DFT results

MnGeSe₄ in C2/m, cell parameters taken from MnGeS₄; DFT-PBEsol; mean density of states in a window of roughly ±0.2 eV centred on EF 0.348 states/eV per atom; spin polarisation of the electronic states near the Fermi level -5.38 %; maximum spin magnetic moment on a single atom 2.961 μ_B
Sc₂Al₂B₃N₇ in Imm2, cell parameters taken from Ga₂Al₂B₃N₇; hybrid DFT (HSE06); calculated min. direct gap 2.490 eV
RhCoRu₂Ni₂ in Cm, at 8 GPa; DFT-PBEsol; magnetization M 0.30 μB per atom
Co₂TaAl in P4/mmm; DFT-PBEsol; volume per atom 12.5 Å3/atom
C₂N₂O₃ in Pnma; PBEsol+D3(BJ); calculated min. direct gap 2.579 eV
Fe₂Co₃Al in C2/m; DFT-PBEsol; mean density of states in a window of roughly ±0.2 eV centred on EF 0.768 states/eV per atom; spin polarisation of the electronic states near the Fermi level -45.31 %; maximum spin magnetic moment on a single atom 2.494 μ_B
SnMgSSe, 2D slab, +0.75% in-plane biaxial strain; DFT-PBEsol; lowest optical-branch frequency at the BZ center (negative for an imaginary mode) 31.40 cm^-1
C₇H₉N in Fdd2, at 1 GPa; HSE06+D3; volume per atom 8.4 Å3/atom [expt.: C7H9N (Fdd2) at ambient pressure: volume = 9.48 Å³/atom (120 K, diffraction)]